We ran EAM (force field) on C16 NiZr₂ (under uniaxial strain of +2.25% in the [110] direction, other dimensions fixed) and found that its wavenumber of the lowest-lying optical phonon at the Brillouin zone centre (negative if imaginary) is 92.13 cm⁻¹.
We ran DFT-PBEsol on ScAuCs₂H₆ (No. 8) and found that its density ρ is 3.964 g/cm³, its average distance from each atom to its closest neighbor is 2.036 Å, its lattice parameter along the a axis is 8.791 Å, its b-axis lattice constant is 11.43 Å, its unit cell dimension c is 5.425 Å and its angle β between the conventional lattice vectors a and c is 127.9 deg.
When VRh (Cmmm) is calculated with DFT-HSE06 (remark: without LO-TO splitting), the top zone-centre optical mode is 367 cm⁻¹.
We ran GAM on Al₂GaCuIr₂Ti₃ (No. 38) and found that its density of electronic states g(E) within roughly 0.2 eV on either side of the Fermi level is 0.504 states/eV per atom.
We ran DFT (LDA) on PtPdRb₄H₄ (No. 65) (remark: doubtful: it includes the strain energy of another functional's geometry) and found that its formation energy is -0.31 eV/atom.
When In3Ni2 (P-3m1) is measured, the volume is 17.65 Å³/atom (diffraction). When In₃Ni₂ (No. 164) is calculated with r2SCAN+rVV10, the atomic volume is 17.4 Å^3/atom.
We ran SevenNet-l3i5 (machine-learned potential) on HfMoGe (Pnma) (+4.5% biaxial strain in the (100) plane) (remark: without LO-TO splitting) and found that its top zone-centre optical mode is 253 cm⁻¹.
When bismuth tungstate (Bi₂WO₆) (No. 41) (-1.5% axial strain in the [010] direction) is calculated with PET-MAD-S 1.6 (machine-learned potential), the total energy per atom referenced to zero strain is 0.891 meV/atom and the uniaxial normal stress (compression negative) is -1.355 GPa.
When Si₃P₄ (No. 176) is calculated with BEEF-vdW, the atomic volume is 21.7 Å^3/atom.
When AlGa₃AsSb₃ (No. 156) (under uniaxial strain of -3% in the [112̄0] direction, other dimensions fixed) is calculated with DFT-PBEsol, the wavenumber of the lowest-lying optical phonon at the Brillouin zone centre (negative if imaginary) is 34.51 cm⁻¹.
When Pd3In (Immm) is calculated with DFT-PBEsol, the density of electronic states g(E) within roughly 0.4 eV on either side of the Fermi level is 0.576 states/eV per atom.
We ran DFT-r2SCAN on Y₂La₂O₄TeSe (No. 38) (remark: without LO-TO splitting) and found that its top zone-centre optical mode is 576 cm⁻¹.